Calculated properties

Crystal & Space group & Case & Method & Remark & Result & measured \\
\hline
δ-MoN & P63mc & -2% biaxial strain in the (0001) plane & MACE-MPA-0 (machine-learned potential) & doubtful & energy relative to the unstrained cell 20.42 meV/atom; mean in-plane stress, positive in tension -17.93 GPa & - \\
wurtzite copper(I) bromide & - & - & GW (G0W0 from PBEsol) & - & calculated smallest direct gap 1.275 eV & CuBr (F-43m): band gap = 3.07 eV \\
rhombohedral PbCdSe$_{2}$ & R3m & external pressure of 1 GPa & HSE06@PBE & - & calculated band gap 1.44 eV & - \\
trigonal ordered HfS$_{1.75}$Se$_{0.25}$ & P3m1 & - & PBE+D3(BJ) & - & volume 22.0 Å³/atom & - \\
BaSrTi2O6 & Amm2 & +0.75% uniaxial strain along [001] & rigid-ion Morse (force field) & doubtful & energy relative to the unstrained cell 0.313 meV/atom; uniaxial stress, positive in tension 1.048 GPa & - \\
orthorhombic tantalum pentoxide & Cmmm & ε_[010] = +1%, uniaxial & PBE & - & longest distance from O to its first shell of neighbours 2.250 Å; mean transverse strain -0.280 % & - \\
rhombohedral Y$_{2}$Sc$_{3}$N$_{5}$ & R$\bar{3}$m & ε_[0001] = -1%, uniaxial & PET-OMAD-S (machine-learned potential) & - & energy relative to the unstrained cell 1.410 meV/atom; uniaxial stress, positive in tension -3.517 GPa & - \\
CsLiO & P63/mmc & - & MACE-MPA-0 (machine-learned potential) & - & volume 18.3 Å³/atom & - \\